DFT results

## gray tin (elemental tin)
revPBE+D3 results
lattice constant a: 6.553 Å
measured: a = 6.491 Å (α, diamond, 298 K)

## wolframite-type manganese(II) molybdate in P2/c, No. 13
HSE06+D3 results
remark: D3 may have made this false
volume: 11 Å³/atom
measured: MnMoO4 (C2/m): volume = 14.23 Å³/atom (diffraction)

## barium samarium indium telluride (Ba2SmInTe5) in Cmc21, No. 36
HSE06+D3 results
remark: 4f levels left out
calculated band gap: 1.3 eV

## molybdenum germanide (Mo5Ge3) in P63/mcm, No. 193
r2SCAN+rVV10 results
volume: 15 Å³/atom

## FeOCl (iron(III) oxychloride) in Pmmn, No. 59
PBE+U results
volume: 19 Å³/atom
measured: volume = 16.47 Å³/atom (diffraction)

## tetragonal Na3SbS4 in P-421c
PBE0 results
calculated band gap: 3.9 eV

## hexagonal P4O10 in R3c
r2SCAN+D3 results
formation energy: -2.1 eV/atom
measured: formation enthalpy = -713.2 kcal/mol (hexagonal (H form), 298 K)

## hcp elemental erbium
r2SCAN0 results
remark: perhaps far from converged in the k-mesh
elastic constant C33: 115 GPa
elastic constant C44: 37.4 GPa
elastic constant C66: 34.9 GPa
measured: C33 = 85.54 GPa (hexagonal, single crystal, 298 K), C44 = 27.53 GPa (hcp, 300 K)

## stibnite diantimony trisulfide in Pnma, No. 62
vdW-DF3-opt2 results
bulk modulus: 32 GPa
measured: bulk modulus = 26.9 GPa

## gaspéite (nickelous carbonate)
vdW-DF2 results
remark: in its own antiferromagnetic order
net magnetic moment: 0.0 μB/atom

## strontium copper oxide (SrCu2O2) in I41/amd, No. 141
revTPSS results
formation energy: -1.3 eV/atom

## hcp Mg in P63/mmc
MS2 results
elastic constant C33: 62.5 GPa
elastic constant C44: 22.8 GPa
elastic constant C66: 24.7 GPa
measured: C33 = 61.7 GPa (hcp, single crystal, 298 K), C44 = 16.5 GPa (single crystal), C66 = 16.8 GPa (hcp, single crystal)

## beta-NaFeO2-type lithium gallium diselenide
HSE06 results
volume: 24 Å³/atom
measured: volume = 22.98 Å³/atom (diffraction)

## yttrium molybdenum oxide (Y2Mo4O15) in P21/c, No. 14
r2SCANh results
calculated least direct gap: 4.72 eV

## CrCl2 (chromium dichloride) in Pnnm, No. 58
LAK results
calculated least direct gap: 1.79 eV

## Fe2Mo3O8 in P63mc
PBE0 results
calculated band gap: 2.8 eV
measured: optical gap = 1.0 eV (taken as a direct gap, at room temperature, from a Tauc plot of absorption, on a single crystal)

## CsCl-type ZrRu
r2SCAN results
volume: 17 Å³/atom
measured: volume = 17.16 Å³/atom (diffraction)

## TeI4 in I41/amd
revTPSS results
remark: it relaxed far from the starting structure
calculated least direct gap: 2.12 eV

## barium tantalum selenide (Ba3Ta2Se9) in P21/c, No. 14
r2SCAN results
cohesive energy: 4.70 eV per atom

## cubic trihafnium tetranitride
optB86b-vdW results
volume: 11 Å³/atom
measured: volume = 10.75 Å³/atom (diffraction)

## Ag3PO4 (trisilver phosphate) in P-43n, No. 218
optB88-vdW results
lattice constant a: 6.058 Å
measured: a = 6.01 Å (H2_1, diffraction)

## hcp cobalt metal
r2SCAN0 results
remark: in its own antiferromagnetic order
net magnetic moment: 0.0 μB/atom
measured: saturation moment per atom = 1.715 μB (hexagonal, near 0 K)

## lead manganese oxide (Pb2MnO4) in P-421c, No. 114
vdW-DF3-opt2 results
lattice constant a: 12.825 Å
lattice constant c: 5.152 Å
measured: a = 12.773, c = 5.142 Å (diffraction)

## WOCl4 (tungsten tetrachloride oxide) in I4, No. 79
PBE results
volume: 31 Å³/atom
measured: volume = 23.94 Å³/atom (diffraction)